Computed values

Q: What does PET-OMat, harmonic, on a structure that the potential relaxed and DFT didn't give for chalcopyrite AgGaS2 (I-42d) (remark: without LO-TO splitting)?
A: The top zone-centre optical mode is 333 cm-1.
When it is measured, the highest zone-centre phonon is 368 cm⁻¹ (a transverse E mode).

Q: What does r2SCANh give for chromium(II) fluoride (#14) (remark: in its own antiferromagnetic order)?
A: The magnetization M is 0.0 μB per atom.

Task: estimate the RPBE result for vacancy-ordered double perovskite cesium tellurium bromide.
Answer: unit-cell parameter a 11.944 angstrom
Experiment gives it a = 10.919 Å (cubic).

Q: What does r2SCANh give for monazite cerium phosphate?
A: The magnetization M is 0.2 μB per atom.

Q: What does BEEF-vdW give for calcium stannate (#62)?
A: The elastic tensor component C33 is 229 GPa, the elastic tensor component C44 is 71.0 GPa and the elastic tensor component C66 is 86.2 GPa.

Task: estimate the PBE0 result for 6H-B Ba3NiSb2O9.
Answer: formation energy per atom -2.2 eV/atom

Task: estimate the PET-OMat, Reuss's bound at 300 K, on a structure that the potential relaxed and DFT didn't result for titanium tin carbide MAX phase.
Answer: bulk modulus 123 GPa
In the lab, Ti2SnC (P63/mmc) shows a bulk modulus of 152 GPa (211 MAX phase, hexagonal, powder, 300 K, high-pressure synchrotron XRD in DAC).

Q: What does vdW-DF2 give for Ni3TeO6 (R3)?
A: The μ_spin(Ni) is 1.50 Bohr magnetons.
Experiment gives Ni3TeO6 (R3) an ordered moment of 1.93 μB (for Ni, taken as equal on the three Ni sites, at 1.5 K, by neutron diffraction, on a powder).

Q: What does r²SCAN give for beta-GaS (P63/mmc)?
A: The shear modulus (isotropic average) is 17.2 GPa, the effective isotropic Young modulus Y is 42.2 GPa, the aggregate Poisson's ratio is 0.225, the elastic tensor component C11 is 117 GPa, the elastic tensor component C12 is 29.4 GPa and the elastic tensor component C13 is 4.9 GPa.
Experimentally, GaS (P63/mmc) has a C11 of 157 GPa (β, single crystal, Brillouin scattering), a C12 of 33 GPa and a C13 of 15 GPa (295 K, ultrasound).

Task: estimate the PBE result for GaF3 (R-3c).
Answer: V/N 13 Å³/atom
Experiment gives it a volume of 11.77 Å³/atom (293 K, diffraction).

Q: What does r²SCAN give for tetragonal barium tungstate (remark: of the electrons alone, at long wavelengths)?
A: The n is 1.81 and the birefringence is 0.000472.
When it is measured, the refractive index is 1.84.

Q: What does HSEsol give for hexagonal Laves phase ScFe2 (#194)?
A: The formation energy per atom is -0.1 eV/atom.

Task: estimate the PBE+D3 result for CsCl-type HfRh.
Answer: longitudinal acoustic velocity (vL) 4.02 km s⁻¹, shear sound velocity 1.33 km s⁻¹ and Debye temp. 158 K
Experimentally, HfRh (phase not stated) has a Debye temperature of 270 K (calorimetric, annealed 3 h at 1600 C).

Task: estimate the RPBE result for Ca2N (R-3m).
Answer: formation energy per atom -0.6 eV/atom

Task: estimate the r2SCANh result for karrooite (MgTi2O5) (Cmcm).
Answer: unit-cell parameter a 3.718 angstrom, cell parameter along the b axis 9.695 angstrom and unit-cell parameter c 9.989 angstrom
Experiment gives MgTi2O5 (Cmcm) a = 3.745, b = 9.728, c = 9.99 Å (diffraction, on the paper's own axes).

Task: estimate the BEEF-vdW result for Rh (Fm-3m).
Answer: V/N 14 Å³/atom
Experimentally, it has a volume of 13.75 Å³/atom (diffraction).

Q: What does B3LYP give for Mn3Ta2O8 (#88)?
A: The formation energy per atom is -2.7 eV/atom.

Task: estimate the r2SCAN0 result for zinc-blende GaN (F-43m).
Answer: V/N 11 Å³/atom
Experiment gives GaN (P63mc) a volume of 11.52 Å³/atom (diffraction).

Q: What does HSE06+D3 give for ruthenium dioxide (#136)?
A: The calculated band-gap energy is 0.5 eV.
Experiment gives RuO2 (P42/mnm) a band gap of 0 eV (rutile, metallic, no gap).

Q: What does revTPSS give for cubic perovskite potassium manganese fluoride (#221) (remark: in its own antiferromagnetic order)?
A: The magnetization M is 0.0 μB per atom.

Task: estimate the MS2 result for stannite copper cadmium tin selenide (#121).
Answer: V/N 24 Å³/atom
When it is measured, the volume is 24.26 Å³/atom (diffraction).

Q: What does RPBE give for D024 TiPd3?
A: The formation energy per atom is -0.6 eV/atom.
As measured, it has a formation enthalpy of -260 kJ/mol.

Task: estimate the B3LYP result for TlCl (Pm-3m).
Answer: ε_inf 4.22
In the lab, it shows an electronic permittivity of 4.76 (293 K).

Q: What does HSEsol give for sursassite Mn2Al3Si3O11(OH)3?
A: The μ_spin(Mn) is 4.25 Bohr magnetons.

Q: What does QSGW give for B1 strontium oxide (at the r²SCAN equilibrium geometry)?
A: The calculated smallest direct gap is 7.39 eV.
When SrO (Fm-3m) is measured, the smallest direct gap is 5.79 eV (at X, at an unstated temperature, by optical measurements, on a single crystal).

Task: estimate the r2SCANh result for iridarsenite (IrAs2) (P21/c).
Answer: unit-cell parameter a 6.066 angstrom, cell parameter along the b axis 6.077 angstrom, unit-cell parameter c 6.166 angstrom and unit-cell angle β 112.96 °
As measured, it has a = 6.055, b = 6.072, c = 6.159 Å (powder, on the paper's own axes).

Q: What does r²SCAN give for NbMn2 Laves phase?
A: The μ_spin(Mn) is 3.00 Bohr magnetons.

Task: estimate the r²SCAN result for EuCd2P2 (#164).
Answer: magnetization M 1.4 μB per atom
In experiments on EuCd2P2 (P-3m1), the saturation moment per atom is 1.38 μB (trigonal CaAl2Si2-type, 1.8 K, magnetometry).

Q: What does revPBE+D3 give for half-Heusler DyNiSb?
A: The formation energy per atom is -0.9 eV/atom.

Task: estimate the BLYP result for Y2Fe14B (#136).
Answer: longitudinal acoustic velocity (vL) 5.54 km s⁻¹, shear sound velocity 2.91 km s⁻¹ and Debye temp. 403 K
In the lab, it shows a Debye temperature of 429 K (298 K).

Q: What does BEEF-vdW give for samarium scandate (#62)?
A: The bulk modulus is 157 GPa.

Q: What does r2SCAN+rVV10 give for orthorhombic calcium zirconate?
A: The elastic tensor component C33 is 271 GPa, the elastic tensor component C44 is 85.1 GPa and the elastic tensor component C66 is 97.7 GPa.